Task: estimate the r2SCAN result for rhombohedral TaNb6In [R-3m, rhombohedral].
Answer: average volume per atom 18.4 Å^3/atom

Q: What does r2SCAN+rVV10 give for orthorhombic CdInSbTe [Pmm2, orthorhombic]?
A: The average volume per atom is 34.9 Å^3/atom.

Task: estimate the r2SCAN+rVV10 result for TiTa4S10 [C2/m].
Answer: average volume per atom 19.4 Å^3/atom

Q: What does r2SCAN give for orthorhombic Zr2GaSi [Amm2, orthorhombic]?
A: The average volume per atom is 18.4 Å^3/atom.

Q: What does r2SCAN give for tetragonal ordered Hg0.5Zn0.5Se [I-42d, tetragonal]?
A: The average volume per atom is 25.8 Å^3/atom.

Task: estimate the r2SCAN+rVV10 result for orthorhombic TlCdI3 [Pnma, orthorhombic].
Answer: average volume per atom 36.1 Å^3/atom

Task: estimate the r2SCAN+rVV10 result for orthorhombic Sc5AsSe4 [Immm, orthorhombic].
Answer: average volume per atom 20.2 Å^3/atom

Task: estimate the r2SCAN+rVV10 result for Rb2LiTlCl6 [Fm-3m].
Answer: average volume per atom 26.4 Å^3/atom

Q: What does r2SCAN+rVV10 give for orthorhombic ZrNbB2 [Amm2, orthorhombic]?
A: The average volume per atom is 12.4 Å^3/atom.

Task: estimate the HSE06 result for tetragonal NdCuOTe [P4/nmm, tetragonal].
Answer: average volume per atom 20.0 Å^3/atom

Task: estimate the PBEsol result for tetragonal Li8Au [I4/mmm, tetragonal].
Answer: average volume per atom 17.5 Å^3/atom

Q: What does r2SCAN give for Mn6Ga2C [P4/mmm]?
A: The average volume per atom is 13.3 Å^3/atom.

Task: estimate the r2SCAN result for LaYBi [P4/nmm].
Answer: average volume per atom 32.9 Å^3/atom

Task: estimate the r2SCAN result for hexagonal ZrMn2 [P6_3/mmc, hexagonal].
Answer: average volume per atom 16.6 Å^3/atom

Task: estimate the r2SCAN result for cubic Co [Fm-3m, cubic].
Answer: average volume per atom 10.8 Å^3/atom
When it is measured, the volume is 11.13 Å³/atom (291 K, diffraction).

Q: What does r2SCAN give for orthorhombic Zr3NiGe2 [Pnma, orthorhombic]?
A: The average volume per atom is 18.3 Å^3/atom.

Q: What does r2SCAN+rVV10 give for LaBi3O4Br4 [Amm2]?
A: The average volume per atom is 21.0 Å^3/atom.

Task: estimate the HSE06 result for triclinic AlVO4 [P-1, triclinic].
Answer: average volume per atom 11.8 Å^3/atom

Task: estimate the PBEsol result for tetragonal CrB [I41/amd].
Answer: average volume per atom 8.1 Å^3/atom
Measurements on CrB (Cmcm) find a volume of 8.50 Å³/atom (diffraction).

Task: estimate the r2SCAN+rVV10 result for orthorhombic ZnAl4S7 [Pmn2_1, orthorhombic].
Answer: average volume per atom 24.1 Å^3/atom

Task: estimate the HSE06 result for scheelite-type NaIO4.
Answer: average volume per atom 14.4 Å^3/atom
In the lab, it shows a volume of 14.18 Å³/atom (diffraction).

Task: estimate the r2SCAN+U result for triclinic BiMnO(AsO4) [P-1, triclinic].
Answer: average volume per atom 13.9 Å^3/atom

Q: What does r2SCANh give for monoclinic Y8ZrTi3Sn4O28 [P2/m, monoclinic]?
A: The average volume per atom is 12.3 Å^3/atom.

Q: What does r2SCAN+rVV10 give for wurtzite HgTe?
A: The average volume per atom is 34.8 Å^3/atom.
Experiment gives HgTe (F-43m) a volume of 33.70 Å³/atom (diffraction).

Q: What does r2SCAN give for monoclinic InGaTe3 [Cc, monoclinic]?
A: The average volume per atom is 34.7 Å^3/atom.

Task: estimate the r2SCAN+rVV10 result for orthorhombic Dy3Sb2Se [Immm, orthorhombic].
Answer: average volume per atom 27.2 Å^3/atom

Task: estimate the r2SCAN result for cubic Li3Pb [Fm-3m, cubic].
Answer: average volume per atom 18.5 Å^3/atom
When Li3Pb (Fm-3m) is measured, the volume is 18.69 Å³/atom (diffraction).

Task: estimate the r2SCAN result for Ti20Ga15Ge25F [C2] (no spin).
Answer: average volume per atom 15.9 Å^3/atom

Task: estimate the r2SCAN+rVV10 result for tetragonal In2SbS [P4/mmm, tetragonal].
Answer: average volume per atom 24.9 Å^3/atom

Q: What does r2SCAN+rVV10 give for ErAsTe [Pnma]?
A: The average volume per atom is 24.3 Å^3/atom.
Experimentally, it has a volume of 24.27 Å³/atom (153 K, diffraction).

Task: estimate the r2SCAN result for hexagonal La3Pt5 [P-62m, hexagonal].
Answer: average volume per atom 22.5 Å^3/atom

Task: estimate the HSE06 result for LiNiAsO4 [Imma].
Answer: average volume per atom 9.6 Å^3/atom